| crystal | symmetry | case | measured | theory | remark | cell volume per atom [Å^3/atom] |
|---|---|---|---|---|---|---|
| CrMo3Ru2 | R-3m | - | - | HSE06 hybrid DFT | - | 14.4 |
| KCd2AlSe4 | I-4 | at p = 2 GPa | - | MS1 | - | 29.1 |
| ordered CdS0.75Se0.25 | I4/mmm | [100] axis strained uniaxially by -2% | - | HISS | - | 20.6 |
| Zr2Mo3Ir | R-3m | - | - | HSE06 hybrid DFT | - | 17.5 |
| Ca2La2Rh | P4/mmm | - | - | optB88-vdW | - | 36.1 |
| InAl2 | R-3m | - | - | HSE12s | - | 23.3 |
| Si3C | P3m1 | at p = 9 GPa | - | HSE06 hybrid DFT | doubtful: the cell's symmetry or starting geometry may have kept it from a lower structure | 12.9 |
| ordered AlP0.25As0.5Sb0.25 | R3m | - | - | PET-OMat-S (machine-learned potential) | - | 24.4 |
| SbAsS2F2 | Pmn21 | - | - | HSE06+D3(BJ) | - | 17.0 |
| PbCdSn2Se4 | P2/m | [100] axis strained uniaxially by +1.5% | - | GAM | - | 30.0 |
| ordered Cd0.25Hg0.75Se0.75Te0.25 | R3m | - | - | WC | - | 30.2 |
| Rb2AuCuSe2 | C2/m | -1% uniaxial strain along [100] | - | r2SCAN meta-GGA | - | 34.2 |
| Cs2ZrBr6 (cesium zirconium bromide) | P-3m1 | - | - | r2SCAN meta-GGA | - | 36.4 |
| CsSnGaF6 | P1 | - | - | CAM-B3LYP | - | 19.0 |
| K2ThCu2S4 | C2/m | +0.5% (100) biaxial strain | - | r2SCAN meta-GGA | - | 23.3 |
| B2 LaAg | - | - | volume = 26.58 Å³/atom (diffraction) | BEEF-vdW | - | 28.7 |
| HfTiVN3 | P3m1 | +1.6% (0001) biaxial strain | - | DFT (PBEsol) | - | 9.9 |
| InGa2P2As | I-4m2 | at 2 GPa | - | GFN1-xTB (tight binding) | - | 23.0 |
| CsCl-type VRu | - | - | volume = 13.37 Å³/atom (diffraction) | BLYP | - | 14.1 |
| CaGeP2O8 | C2/m | - | CaGeP2O8 (C2/c): volume = 11.48 Å³/atom (293 K, diffraction) | r²SCAN+D3(BJ)-ATM | - | 11.4 |
| In5N2PSb2 | Cm | - | - | rev-vdW-DF2 | - | 24.8 |
| KIrS2 | R3m | - | - | DFT-LDA | - | 19.1 |
| Ba2AgAu | P3m1 | - | - | MACE-MPA-0 (machine-learned potential) | - | 45.7 |
| B2 AlRu | - | - | volume = 13.39 Å³/atom (diffraction) | DFT-LDA | - | 12.9 |
| MgTl2SiTe4 | I-42m | - | - | DFT (PBEsol) | - | 30.1 |
| C15b CaMgNi4 | - | - | - | LAK | - | 14.7 |
| TiZnSi | Cmcm | - | - | PET-OMAD-S (machine-learned potential) | - | 14.4 |
| In4AlN5 | R3m | -1.5% uniaxial strain along [1-100] | - | r2SCAN meta-GGA | - | 14.5 |
| Y2AlAg | Fm-3m | - | - | PET-OMAD-S (machine-learned potential) | - | 23.1 |
| Ba2FeInO6 | Fm-3m | - | - | DFT (PBEsol) | not the ground state | 12.9 |
| ordered Cd0.25Zn0.75O | R3m | at p = 3 GPa | - | PET-OMAD-S (machine-learned potential) | - | 12.5 |
| CsTlPdS2 | Cm | - | - | MACE-MPA-0 (machine-learned potential) | - | 29.8 |